Computed values

DFT (PBEsol) gives gadolinium orthogallate (space group No. 12) a volume of 12.7 Å³/atom.
hybrid DFT (HSE06) gives the point defect Nb_{Mo} (15-fold site) in Mo₃NiB₃ (space group No. 63) (substitution level 1/18) a density of states within about 0.4 eV of the Fermi level of 0.265 states/eV per atom.
DD-RSH-CAM predicts that SrYCuSe3 (space group Cmcm) has a calculated widest gap near the Fermi level of 2.356 eV and a calculated gap between filled and empty levels of 2.356 eV.
DFT (PBEsol) gives the point defect Cr_{Zn} in zinc metavanadate (space group No. 5) (substitution level 1/4) (remark: doubtful: this method may have relaxed the cell to another structure than the given one) a lattice constant a of 9.842 Å, a lattice constant b of 3.592 Å, a lattice constant c of 6.718 Å, a mean distance from the doped site to its 4 nearest neighbours of 1.922 Å and a change in volume per atom of -1.433 %.
DFT (r2SCAN) gives Sn substituting for As in thortveitite-type Ca2As2O7 (space group C2/m) (1 in 6) (remark: doubtful: two programs disagree under PBEsol) a substitution energy of 2.26 eV.
BEEF-vdW gives the point defect Sc_{Ni} in L12 MnNi₃ (space group No. 221) (substitution level 1/24) a density of states within about 0.4 eV of the Fermi level of 0.968 states/eV per atom, a spin polarisation near the Fermi level of 7.36 % and a largest spin moment on one atom of 3.220 μB.
rigid-ion Morse (force field) gives calcium zirconium trioxide (space group No. 148) a shear modulus (Hill average) of 60.95 GPa, a Young's modulus (Hill average) of 160.0 GPa, an elastic constant C11 of 252.3 GPa, an elastic constant C12 of 126.2 GPa, an elastic constant C13 of 96.37 GPa and an elastic constant C33 of 172.7 GPa. Experimentally, CaZrO3 (Pnma) has a Young's modulus of 180 GPa (ceramic).
DFT (r2SCAN) predicts that VW4Si3 (space group I4/mcm) has a formation energy of -0.30 eV/atom.
DFT (r2SCAN) gives the (100) facet of BaPt₄Si₄ (space group No. 87) (8.4-Å-thick slab) a mean distance to the nearest neighbour of 2.460 Å, a distance between the film's outermost nuclei of 6.996 Å and a shortest distance between two atoms of 2.334 Å.
rSCAN predicts that K₂HfHF₅ (space group No. 38) (remark: doubtful: it includes the strain energy of another functional's geometry) has an energy of mixing from K2HfH6 and K2HfF6 in the P-62m structure of 8.602 meV/atom.
rVV10 gives BiSbSe₂Te (space group No. 11) (remark: without LO-TO splitting) a highest zone-center phonon of 169 cm-1. Measurements on BiSbSe2Te (alloy, R-3m) find a highest zone-centre phonon of 186.6 cm⁻¹ (5 K, Raman).
hybrid DFT (HSE06) predicts that GaAlS₃ (space group No. 155) has a calculated widest gap near the Fermi level of 2.330 eV and a calculated gap between filled and empty levels of 2.330 eV.
PET-MAD-S 1.6 (machine-learned potential) predicts that the (112̄0) facet of IrPd₅ (space group No. 187) (6.8-Å-thick slab) has a surface energy of 1.87 J/m2.
r2SCAN+SOC gives a neutral Ru vacancy in Ru2NiB2 (space group P4/mbm) (40-atom cell, from the pure elements) a formation energy of 1.36 eV.
rVV10 gives the neutral point defect Sn_{Se} (site 5 of 5) in Zr₂Sn₂S₃Se₅ (space group No. 156) (supercell of 36 atoms) (remark: doubtful: the moment doesn't fit the electron count, so bands are partly filled on this k-mesh) a net spin moment of the cell of 1.25 μB and a largest spin moment on one atom of 0.316 μB.
DFT (PBEsol) predicts that the (112̄0) facet of CaYPt₄In₂ (space group No. 187) (9.1-Å-thick slab) has a surface energy of 1.25 J/m2.